Computed values

PBEsol gives Ba2HfNbO6 (space group Fm-3m) a formation energy from the elements of -3.16 eV per atom.
r²SCAN+rVV10 predicts that Cu<sub>2</sub>Mg<sub>2</sub>Hg<sub>3</sub>CdGa<sub>2</sub>Te<sub>10</sub> (space group C2, #5) has a formation energy from the elements of -0.41 eV per atom.
r²SCAN gives Cu<sub>2</sub>Ge<sub>2</sub>AsP<sub>3</sub> (space group Pmn2<sub>1</sub>, #31) a formation energy from the elements of -0.07 eV per atom.
r²SCAN+rVV10 gives cubic cadmium sulphide (space group F-43m, #216) a formation energy from the elements of -0.78 eV per atom. Measurements on it find a formation enthalpy of -147.6 kJ/mol, or -0.7651 eV/atom (powder, 298 K, oxide melt drop solution calorimetry).
r²SCAN+D4 gives Li<sub>4</sub>Cu<sub>2</sub>Te<sub>2</sub>Se (space group P-3m1, #164) a formation energy from the elements of -0.81 eV per atom.
r²SCAN gives Rb<sub>2</sub>Zn<sub>3</sub>Sn<sub>2</sub>Sb<sub>6</sub> (space group I-43m, #217) a formation energy from the elements of -0.26 eV per atom.
r²SCAN predicts that Mg<sub>5</sub>ZrTa<sub>2</sub>N<sub>8</sub> (space group Cm, #8) has a formation energy from the elements of -1.32 eV per atom.
r²SCAN predicts that HgS (space group C2/c) has a formation energy from the elements of -0.23 eV per atom. In the lab, HgS (phase not stated) shows a formation enthalpy of -58.16 kJ/mol, or -0.3014 eV/atom (298 K).
r²SCAN+rVV10 gives NaTlBi4 (space group Pmmm) a formation energy from the elements of -0.10 eV per atom.
PBEsol gives Ta<sub>2</sub>Zn<sub>3</sub>Al<sub>14</sub>Ge (space group R-3m, #166) a formation energy from the elements of -0.02 eV per atom.
r²SCAN predicts that Hf6NbN7 (space group R3m) has a formation energy from the elements of -1.82 eV per atom.
r²SCAN+U predicts that ZnNiPt<sub>2</sub>O<sub>4</sub> (space group F222, #22) has a formation energy from the elements of -0.97 eV per atom.
r²SCAN gives La2(SeO3)2(SeO4) (space group C2/c) a formation energy from the elements of -1.94 eV per atom.
r²SCAN+U gives NiPt<sub>3</sub>O<sub>4</sub> (space group Fmmm, #69) a formation energy from the elements of -0.66 eV per atom.
r²SCAN predicts that rhombohedral Lu<sub>6</sub>MoO<sub>12</sub> has a formation energy from the elements of -3.51 eV per atom.
r²SCAN+U gives VMoO5F (space group Pc) a formation energy from the elements of -2.16 eV per atom.
r²SCAN gives Nb2Mo2C3 (space group I4/mmm) a formation energy from the elements of -0.38 eV per atom.
r²SCAN+rVV10 predicts that SrThAs<sub>2</sub> (space group R-3m, #166) has a formation energy from the elements of -1.61 eV per atom.
PBEsol gives Zr<sub>2</sub>BP (space group P6<sub>3</sub>/mmc, #194) a formation energy from the elements of -1.00 eV per atom.
r²SCAN gives hexagonal DyNi4B (space group P6/mmm, #191) a formation energy from the elements of -0.49 eV per atom.
r²SCAN gives Pa<sub>2</sub>BeB<sub>10</sub> (space group P4/mmm, #123) a formation energy from the elements of -0.49 eV per atom.
r²SCAN+rVV10 gives Y<sub>15</sub>Bi<sub>4</sub>Mg<sub>5</sub>AsSe<sub>15</sub> (space group Pmm2, #25) a formation energy from the elements of -1.65 eV per atom.
r²SCAN gives Fe3Co4Ni8Ga (space group I4/mmm) a formation energy from the elements of -0.11 eV per atom.
r²SCAN gives Co3TiO8 (space group Immm) a formation energy from the elements of -1.60 eV per atom.
r²SCAN+rVV10 gives CsLaIn<sub>4</sub>I<sub>8</sub> (space group I-4, #82) a formation energy from the elements of -1.02 eV per atom.
HSEsol gives TlAu<sub>2</sub>ScCl<sub>6</sub> (space group C2/m, #12) a formation energy from the elements of -1.20 eV per atom.
r²SCAN predicts that LiZr3N4 (space group Pm-3m) has a formation energy from the elements of -1.73 eV per atom.
r²SCAN predicts that Pt<sub>6</sub>AsS<sub>11</sub> (space group P2/m, #10) has a formation energy from the elements of -0.44 eV per atom.
r²SCAN+rVV10 gives rubidium auride (space group Fm-3m, #225) a formation energy from the elements of -0.15 eV per atom.
rev-vdW-DF2 predicts that WMoSe4 (space group P-6m2) has a formation energy from the elements of -0.61 eV per atom.
r²SCAN+rVV10 gives MgP<sub>4</sub>Te (space group P2<sub>1</sub>, #4) a formation energy from the elements of -0.31 eV per atom.
vdW-DF3-opt2 predicts that hafnium pentatelluride (space group P2<sub>1</sub>/m, #11) has a formation energy from the elements of -0.38 eV per atom.